Compound  Space group  Case  Theory  Remark  Result  experimental value
BaSbAs  Amm2  external pressure of 4.5 GPa  vdW-DF  doubtful  near-Fermi-level density of states (DOS, window half-width ≈ 0.2 eV) 0.328 states/eV per atom  -
chalcopyrite CuBSe2  -  +1.5% equibiaxial strain in (001)  r2SCAN meta-GGA  -  lattice parameter along the a axis 5.366 Å; cell parameter along the c axis 9.516 Å; crystal density 5.632 g cm⁻³; mean nearest-neighbor separation 2.172 Å; shortest B–X distance (X in the first shell) 2.095 Å; distance from B to its farthest first-shell neighbor 2.095 Å  -
Ag2Ga2STe3  C2  external pressure of 4.5 GPa  r2SCAN meta-GGA  -  theoretical smallest direct gap 1.321 eV  -
Mg2EuAs2  P-3m1  -  HSE06 hybrid DFT  -  minimum optical phonon frequency ω_min at the Γ point (imaginary modes negative) 94.71 cm^-1  -
YPtAl  P-62m  -  HSEsol  -  elastic stiffness constant C44 57.31 GPa; Poisson's ratio νH in the Hill approximation 0.346; longitudinal wave velocity of the polycrystalline aggregate 4.461 km s⁻¹; aggregate shear-wave velocity VS 2.162 km s⁻¹; Debye temperature (elastic) 270.2 K  -
TaVTi4Ga2  I4/mmm  -  DFT (PBEsol)  -  minimum optical phonon frequency ω_min at the Γ point (imaginary modes negative) 78.75 cm^-1  -
Ga2Sb4N3As3  Pmm2  keeping the Ga2Al4N3As3 lattice  r2SCAN meta-GGA  without LO-TO splitting  highest-frequency Γ mode without LO–TO splitting 689 cm^-1  -
AgAu2Al  Cm  -  r2SCAN+SOC  -  near-Fermi-level density of states (DOS, window half-width ≈ 0.2 eV) 0.222 states/eV per atom; average electron speed at the Fermi level 9.743 10⁵ m/s  -
HZnOF  Pnma  strained +1.5% in shear between [100] and [010]  DFT (PBEsol)  -  minimum optical phonon frequency ω_min at the Γ point (imaginary modes negative) 64.02 cm^-1  -
ZrTiZn  I4mm  keeping the ZrTiAg lattice  r2SCAN+SOC  -  near-Fermi-level density of states (DOS, window half-width ≈ 0.2 eV) 1.124 states/eV per atom; average electron speed at the Fermi level 2.615 10⁵ m/s  -
Rb2AuCuSe2  C2/m  +1% strain applied along the [001] axis  HISS  -  theoretical smallest direct gap 2.709 eV  -
Hf2SnTiO8  Cmm2  -  DFT (PBEsol)  -  E_f -2.94 eV per atom  -
ScNiCuZn  F-43m  -  DFT (PBEsol)  -  volume 13.7 Å³ per atom  -
Sr4MgZnAl2In4  P1  -  DFT (PBEsol)  -  near-Fermi-level density of states (DOS, window half-width ≈ 0.4 eV) 0.428 states/eV per atom; VRH shear modulus G 27.12 GPa; VRH-averaged elastic modulus E 66.57 GPa; highest Gamma-point phonon wavenumber of the calculated cell 244.2 cm^-1; formation energy referenced to the Cm phases of Sr2MgAlIn2 and Sr2ZnAlIn2 2.989 meV/atom; Poisson's ratio νH in the Hill approximation 0.227  -
Ti3W2  R-3m  -  r2SCAN meta-GGA  -  E_f 0.00 eV per atom  -
Sr2ScRuO6  Fm-3m  -  mBEEF  not the ground state  maximum spin magnetic moment on a single atom 2.043 μ_B  Sr2ScRuO6 (P21/c): ordered moment 1.97 μB (for Ru, 3 K, neutron powder diffraction)
Sc2SiTe  R3m  -  DFT (PBEsol)  -  K0 73 GPa  -
Mg2AsN3  Cmc21  -  HSE06 hybrid DFT  -  theoretical E_gap 4.10 eV  -
YCo3B2  P6/mmm  at 5 GPa  HSE06 hybrid DFT  -  near-Fermi-level density of states (DOS, window half-width ≈ 0.2 eV) 0.298 states/eV per atom  -
H8PNF2  F-43m  -  RPA@r2SCAN  doubtful: the cell and its end members may not have kept one structure  formation energy referenced to the P-43m phases of H4NF and H4PF 32.78 meV/atom  -
RbK3N4F2  Cm  at 15 GPa  r2SCAN meta-GGA  -  near-Fermi-level density of states (DOS, window half-width ≈ 0.2 eV) 0.326 states/eV per atom  -
ScTiMn4  F-43m  -  r2SCAN+rVV10  doubtful  total magnetic moment per atom 1.70 μB per atom  -
In6AlP5As2  R3m  -  PET-OMat-S (machine-learned potential)  -  E_f -0.27 eV per atom  -
KScSSe  P3m1  -  PET-OMat-S (machine-learned potential)  doubtful: the cell is unstable against strain in DFT  elastic stiffness constant C11 69.14 GPa; elastic stiffness constant C12 23.93 GPa; elastic stiffness constant C13 21.53 GPa; elastic stiffness constant C33 92.80 GPa; elastic stiffness constant C44 -16.83 GPa  -